First-principles data

orthorhombic MgZn3Se2Te2 (Cmmm), with the lattice vectors of MgCd3Se2Te2
functional: DFT (r2SCAN)
calculated band gap: 0.00 eV

alpha-oxygen (O), +2% axial strain in the [010] direction
functional: rVV10
calculated band gap: 1.21 eV

rhombohedral PbSnO3 (R-3)
functional: PBE0-1/3
calculated band gap: 5.53 eV
experimental value: PbSnO3 (Fd-3m): band gap 2.8 eV (powder, UV-vis diffuse reflectance)

triclinic CuZn2P2O8 (P-1)
functional: hybrid DFT (HSE06)
calculated band gap: 3.83 eV

orthorhombic CH3Cl3Sn (Pnma), shear strain of +1.2% between the [001] and [010] directions
functional: r2SCAN+D3(BJ)
calculated band gap: 4.28 eV

monoclinic Au8Ag3 (C2/m), biaxially strained by +1.5% in the (001) plane
functional: r2SCAN+SOC
calculated band gap: 0.00 eV

orthorhombic LaTaO4 (Pbca), (001)-plane biaxial strain: +2.4%, cell clamped out of plane
functional: MS1
calculated band gap: 3.33 eV

orthorhombic Cd4SSe3 (Pmm2)
functional: LDA (VWN)
calculated band gap: 0.35 eV

Si3Ge5O16 (P1), at 3 GPa
functional: PBEsol+D3(BJ)
calculated band gap: 4.03 eV

Ag3SbO4 (C2/c), on the lattice of Ag3AsO4
functional: WC
calculated band gap: 0.00 eV

tetragonal FeNi5Al (P4/mmm)
functional: DFT (PBEsol)
remark: not the ground state
calculated band gap: 0.00 eV

YInCO (R-3m)
functional: B1WC
calculated band gap: 1.29 eV

trigonal HfZrMo2N4 (P3m1)
functional: r2SCAN+D3(BJ)
calculated band gap: 0.00 eV

MoCo4Al5 (P4/mmm), -3% biaxial strain in the (100) plane
functional: WC
calculated band gap: 0.00 eV

rhombohedral SiGe4 (R-3m), P = 3 GPa
functional: evGW0@r2SCAN
calculated band gap: 0.74 eV
experimental value: Ge0.8Si0.2 (diamond, random alloy, Fd-3m) at ambient pressure: band gap 0.85 eV (300 K)

ZrCr6Ge6 (P6/mmm), -2.25% uniaxial strain along [0001], other dimensions held
functional: DFT (PBEsol)
calculated band gap: 0.00 eV

trigonal In4Al2NAs5 (P3m1), (0001)-plane biaxial strain: -3%, cell clamped out of plane
functional: vdW-DF-cx
calculated band gap: 0.00 eV

orthorhombic Sn4SSeTe2 (Cmmm), P = 4 GPa
functional: DFT (r2SCAN)
calculated band gap: 0.00 eV

trigonal Cu5In2Sn2 (P-3m1), P = 0.5 GPa
functional: SG4
calculated band gap: 0.00 eV

Au3Bi3Te5Se (Cm)
functional: HISS
remark: doubtful: the cells may differ in a second way, such as a distortion that only some of them made, so their differences needn't come from the stated change
calculated band gap: 0.80 eV

CO2-III
functional: HSE06+D3
calculated band gap: 8.33 eV

orthorhombic C2H2N2O (Pnma)
functional: evGW0@r2SCAN
calculated band gap: 7.98 eV

BSe (R-3m)
functional: PBEsol+D3
calculated band gap: 1.81 eV

rhombohedral Pb2HgSnTe4 (R3m)
functional: DFT (r2SCAN)
calculated band gap: 0.00 eV